DFT results

r2SCAN meta-GGA run on AlB2N2P [I-4m2], Sn substituting for Al, 20% Sn finished: calculated widest gap near the Fermi level = 1.161 eV, calculated gap between filled and empty levels = 0.000 eV
HSE06 hybrid DFT run on Li2HfF6 [#162], neutral F vacancy, 27-atom simulation cell finished: calculated widest gap near the Fermi level = 6.583 eV, calculated gap between filled and empty levels = 1.868 eV, net spin moment of the cell = 1 μB, largest spin moment on one atom = 0.106 μB
HSE06 hybrid DFT run on Ba3SSe2 [P-3m1], neutral S-on-Se antisite, 24-atom cell finished: calculated widest gap near the Fermi level = 2.949 eV, calculated gap between filled and empty levels = 2.949 eV
DFT (PBEsol) run on Ga2Te5 [#87], Mo substitutional on Te (4-fold site), 1 out of 20 finished: calculated widest gap near the Fermi level = 0.477 eV, calculated gap between filled and empty levels = 0.477 eV [lab value: Ga2Te5 (I4/m): smallest direct gap 1.36 eV (film, optical absorption corrected for scattering)]
evGW0@r2SCAN run on Ba4As2ClI [P2/m] finished: calculated widest gap near the Fermi level = 2.042 eV, calculated gap between filled and empty levels = 2.042 eV
CAM-B3LYP run on CuSiO3 [#51], Ti substitutional on Si, 12.5% Ti-doped (remark: not the ground state) finished: calculated widest gap near the Fermi level = 7.006 eV, calculated gap between filled and empty levels = 7.006 eV, net spin moment of the cell = 8 μB, largest spin moment on one atom = 0.780 μB [lab value: undoped CuSiO3 (dehydrated dioptase, R-3): band gap 3.52 eV (powder, 300 K, UV-VIS reflectance)]
r2SCAN+D3(BJ) run on Mo4S5Te3 [#6], neutral S self-interstitial, 24-atom simulation cell finished: calculated widest gap near the Fermi level = 0.423 eV, calculated gap between filled and empty levels = 0.423 eV
DSH run on InGaB2N4 [#121] finished: calculated widest gap near the Fermi level = 3.666 eV, calculated gap between filled and empty levels = 3.666 eV
HSE06+D3(BJ) run on PH4I [P4/nmm], Si substituting for P, 1 in 8 finished: calculated widest gap near the Fermi level = 4.737 eV, calculated gap between filled and empty levels = 0.000 eV, net spin moment of the cell = 0.998 μB, largest spin moment on one atom = 0.102 μB
HSE06 hybrid DFT run on monoclinic WO3 [P21/c], Ge substituting for W (site 2 of 2), 1 in 8 finished: calculated widest gap near the Fermi level = 2.457 eV, calculated gap between filled and empty levels = 2.457 eV, net spin moment of the cell = 2 μB, largest spin moment on one atom = 0.799 μB [lab value: undoped WO3 (P21/c): band gap 2.7 eV (indirect)]
r2SCAN meta-GGA run on MgCd5Te6 [#115], neutral Cd vacancy (site 2 of 3), 24-atom simulation cell (remark: doubtful) finished: calculated widest gap near the Fermi level = 1.367 eV
mBJ run on SrCu2O2 [I41/amd] finished: calculated widest gap near the Fermi level = 2.191 eV, calculated gap between filled and empty levels = 2.191 eV [lab value: band gap 3.3 eV]
DSH run on S [#154], substitutional Cd dopant (site 1 of 2), 11.1% Cd-doped finished: calculated widest gap near the Fermi level = 2.231 eV, calculated gap between filled and empty levels = 2.231 eV [lab value: undoped S (Fddd): band gap 2.6 eV (300 K)]
HSE06 hybrid DFT run on MgSc6SnN8 [#111], neutral N vacancy (next to 1 Mg and 3 Sc), 32-atom simulation cell finished: calculated widest gap near the Fermi level = 1.077 eV, calculated gap between filled and empty levels = 0.554 eV, net spin moment of the cell = 1 μB, largest spin moment on one atom = 0.064 μB
HSE06 hybrid DFT run on KCu3Se2 [#12], neutral Se vacancy (6-fold site), 36-atom simulation cell finished: calculated widest gap near the Fermi level = 1.465 eV, calculated gap between filled and empty levels = 1.465 eV
DD-RSH-CAM run on Ni2SiO4 [Fd-3m], Nb substituting for Si, 1 in 4 finished: calculated widest gap near the Fermi level = 4.004 eV, calculated gap between filled and empty levels = 1.865 eV, net spin moment of the cell = 15 μB, largest spin moment on one atom = 1.838 μB